Simulation summary

When silicon(IV) oxide (No. 152) (at 9 GPa) is calculated with CHGNet 0.3.0 (machine-learned potential), the volume is 11.0 Å³ per atom. Measurements on SiO2 (P3221) at ambient pressure find a volume of 12.57 Å³/atom (diffraction).
We ran SevenNet-0 (machine-learned potential) on AlGaSc$_2$O$_6$ (No. 8) and found that its volume is 11.4 Å³ per atom.
We ran GFN1-xTB (tight binding) on Ga$_4$PAs$_2$Sb (No. 1) and found that its volume is 24.8 Å³ per atom.
When cadmium germanium diarsenide (No. 38) is calculated with SevenNet-l3i5 (machine-learned potential), the volume is 27.0 Å³ per atom.
We ran PBE+U on Ta$_2$MnO$_7$ (No. 8) and found that its volume is 13.4 Å³ per atom.
When AgBiSe2 (I41/amd) is calculated with DFT (PBEsol), the volume is 24.0 Å³ per atom. Measurements on AgBiSe2 (R-3m) find a volume of 24.77 Å³/atom (diffraction).
We ran DFT (PBE) on HgZnSSe (R3m) and found that its volume is 25.2 Å³ per atom.
When Sn3Ge (P-4m2) (-2.4% biaxial strain in the (001) plane) is calculated with DFT (PBE), the volume is 32.5 Å³ per atom.
When B2 RuZr (No. 221) is calculated with SevenNet-0 (machine-learned potential), the volume is 17.7 Å³ per atom. Measurements on RuZr (Pm-3m) find a volume of 17.21 Å³/atom (diffraction).
We ran MACE-MPA-0 (machine-learned potential) on calcium difluoride (No. 136) and found that its volume is 16.6 Å³ per atom. Measurements on CaF2 (Fm-3m) find a volume of 13.59 Å³/atom (298 K, diffraction).
We ran MACE-MPA-0 (machine-learned potential) on GaInBi$_2$O$_6$ (No. 187) and found that its volume is 14.7 Å³ per atom.
We ran DFT (PBEsol) on titanium(IV) oxide(B) (-1.5% biaxial strain in the (001) plane) and found that its volume is 11.6 Å³ per atom. Experimentally, unstrained TiO2 (P42/mnm) has a volume of 10.41 Å³/atom (diffraction).
When NbMoSi$_4$ (No. 38) is calculated with PET-MAD-S 1.6 (machine-learned potential) (remark: doubtful: it relaxed to a cell whose proportions differ from the given one's by over 8%), the volume is 14.1 Å³ per atom.
We ran DFT-LDA on KH$_3$F$_4$ (No. 167) (+3% uniaxial strain along [1-100]) (remark: doubtful: it relaxed to a cell whose proportions differ from the given one's by over 8%) and found that its volume is 10.2 Å³ per atom. Measurements on unstrained KH3F4 (R-3c) find a volume of 11.86 Å³/atom (diffraction).
We ran rigid-ion Morse (force field) on ZrSi$_3$O$_8$ (No. 12) and found that its volume is 9.4 Å³ per atom.
When Ga$_6$N$_3$AsP$_2$ (No. 157) is calculated with DFT-LDA, the volume is 15.5 Å³ per atom.
When ThCr2Si2-type Co$_2$PrSi$_2$ (No. 139) (+1.6% biaxial strain in the (001) plane) is calculated with CHGNet 0.3.0 (machine-learned potential), the volume is 15.9 Å³ per atom.
We ran PET-MAD-S 1.6+D3(BJ) (machine-learned potential) on titanium orthosilicate (No. 65) (-0.75% biaxial strain in the (001) plane) and found that its volume is 8.9 Å³ per atom.
When WCaBa$_2$S$_6$ (No. 87) (+3% biaxial strain in the (100) plane) is calculated with DFT (PBEsol), the volume is 25.1 Å³ per atom.
When tin monocarbide (No. 186) (at 8 GPa) is calculated with DFT (PBEsol), the volume is 15.1 Å³ per atom.
When InBSb$_2$ (No. 156) (+1.6% biaxial strain in the (11-20) plane) is calculated with DFT (PBEsol), the volume is 25.7 Å³ per atom.
When MoWSe$_2$Te$_2$ (No. 187) (+2.4% biaxial strain in the (0001) plane) is calculated with MACE-MPA-0+D3(BJ) (machine-learned potential), the volume is 23.2 Å³ per atom.
We ran PET-MAD-S 1.6 (machine-learned potential) on cubic strontium titanium trioxide (No. 221) and found that its volume is 11.9 Å³ per atom. Experiment gives it a volume of 11.91 Å³/atom (diffraction).
When CuNi$_6$O$_8$ (No. 225) is calculated with PBE+U, the volume is 9.8 Å³ per atom.
When iron monosulfide (No. 129) (+1.6% biaxial strain in the (001) plane) is calculated with DFT-LDA, the volume is 15.0 Å³ per atom. Experimentally, unstrained FeS (P4/nmm) has a volume of 16.98 Å³/atom (diffraction).
When ZnHgMg$_2$O$_4$ (No. 99) is calculated with DFT (PBE), the volume is 11.8 Å³ per atom.
When SnSi3O8 (Immm) is calculated with DFT (PBEsol), the volume is 8.9 Å³ per atom.
We ran EAM (force field) on C15 Co$_2$Ti (No. 227) (-3% uniaxial strain along [001]) and found that its volume is 13.0 Å³ per atom. In the lab, unstrained Co2Ti (Fd-3m) shows a volume of 12.55 Å³/atom (diffraction).
We ran rev-vdW-DF2 on MoSeTe (No. 187) and found that its volume is 22.8 Å³ per atom.
When AgMn$_3$N (No. 115) is calculated with MACE-MPA-0 (machine-learned potential) (remark: doubtful), the volume is 12.4 Å³ per atom. In the lab, AgMn3N (Pm-3m) shows a volume of 12.99 Å³/atom (diffraction).
When Sn$_3$CuO$_4$ (No. 99) (+1.5% biaxial strain in the (100) plane) is calculated with DFT-LDA, the volume is 15.7 Å³ per atom.
We ran PET-OMat-S (machine-learned potential) on Ga$_4$Al$_4$Sb$_5$As$_3$ (No. 156) and found that its volume is 27.6 Å³ per atom.